Compound & Symmetry & System & expt. & Functional & Remark & Result \\
\hline
Sn5SSe5Te4 & P3m1, no. 156 & (0001)-plane biaxial strain: +2% & - & SCAN & - & computed electronic band gap 0.00 eV \\
MnFeCo2Pd4 & Pmm2, no. 25 & in the unit cell of MnFeCo2Ni4 & - & DFT-PBEsol & - & mean nearest-neighbour distance 2.409 Å; ⟨dNN⟩ (Pd site, 12-fold coordination) 2.489 Å \\
CoNiAl2 & Pmma & on the lattice of RhNiAl2 & - & DFT (LDA) & - & mean density of states in a window of roughly ±0.2 eV centred on EF 0.632 states/eV per atom \\
PbSnO3 & R-3, no. 148 & - & PbSnO3 (Fd-3m): volume 15.39 Å³/atom (diffraction) & r²SCAN+rVV10 & - & mean atomic volume 16.3 Å³/atom \\
Ti2CrCoPt2Al2 & Pmmm, no. 47 & uniaxial strain ∥ [100]: -0.75% & - & DFT-r2SCAN & doubtful & magnetic moment 0.13 μB/atom \\
hexaiodobenzene (C6I6) & - & - & - & HSE06+D3 & - & computed electronic band gap 2.13 eV \\
CaFeNiSi2 & C2, no. 5 & - & - & OFR2 & doubtful: it includes the strain energy of another functional's geometry & configurational energy (I-4m2 ordering taken as zero) 3.768 meV atom⁻¹ \\
PbTi3O7 & P21/m, no. 11 & uniaxial strain ∥ [010]: +3% & unstrained PbTi3O7 (monoclinic, P21/m): density 5790 kg/m³ & DFT-r2SCAN & - & a-axis lattice constant 6.546 Å; lattice constant b 3.928 Å; unit-cell edge length c 10.64 Å; crystallographic density Dx 5.667 g/cm³; mean nearest-neighbour distance 1.924 Å; distance from titanium to the closest atom in its first coordination shell 1.771 Å \\
Y2PtZnO6 & R-3, no. 148 & - & - & MACE-MPA-0 (machine-learned potential) & - & C44 33.63 GPa; Poisson's ratio from the Hill-averaged bulk and shear moduli 0.341; longitudinal sound velocity vl (polycrystalline) 4.845 km s⁻¹; shear sound speed (polycrystalline) 2.381 km s⁻¹; Debye temperature from elastic constants 342.7 K \\
CaAl2As2 & P63/mmc & on the lattice of CaTl2As2 & - & PET-OMat-S (machine-learned potential) & - & C44 20.02 GPa; Poisson's ratio from the Hill-averaged bulk and shear moduli 0.074; longitudinal sound velocity vl (polycrystalline) 4.268 km s⁻¹; shear sound speed (polycrystalline) 2.894 km s⁻¹; Debye temperature from elastic constants 304.1 K \\
BaRuNi3O8 & R-3m, no. 166 & - & - & SOGGA11 & - & magnetic moment 0.30 μB/atom \\
MnIr5 & Cmmm & - & - & PET-OMat-S (machine-learned potential) & - & E_form -0.11 eV atom⁻¹ \\